Within DFT (r2SCAN), AgVI3 in R-3 (remark: the magnetic order is undecided) is found to have a maximum atomic magnetic moment μ_max of 2.69 μ_B, a spontaneous magnetization of 0.21 T and an energetic preference for ferromagnetism over the lowest-lying alternative ordering of 0.0 meV per magnetic atom.
Within DFT (r2SCAN), orthorhombic KCu2VS4(010) surface in Ama2, #40 is found to have an ionisation energy of 4.6 eV.
Within r2SCAN+rVV10, trigonal bismuth monosulfide in P-3m1, #164 is found to have a formation enthalpy of -0.3 eV/atom.
The (120) surface of orthorhombic LaFeO3 in Pnma was studied in r2SCAN+U, where its surface energy per unit area equals 1.3 J/m².
rhombohedral CaSb2Te4 in R-3m, #166 (pair: Ca Sb) was studied in PET-MAD, in a cluster expansion on structures that the potential relaxed and DFT didn't, where its E_ord (MLIP-CE) equals 9 meV per atom.
Within DFT (r2SCAN), the (110) surface of LiPt7 in Fm-3m is found to have a surface energy per unit area of 1.9 J/m².
monoclinic Ti4CN3 in C2/m, #12 was studied in derived from a Pourbaix diagram (r2SCAN, with tabulated energies of ions and oxides), where its largest thermodynamic driving force for aqueous decomposition at pH 1 over the −0.5 to 0 V potential window, normalized per N atom equals 3.449 eV.
monoclinic Cu6I5Br(101) surface in Cm, #8 was studied in r2SCAN+rVV10, where its surface energy per unit area equals 0.2 J/m².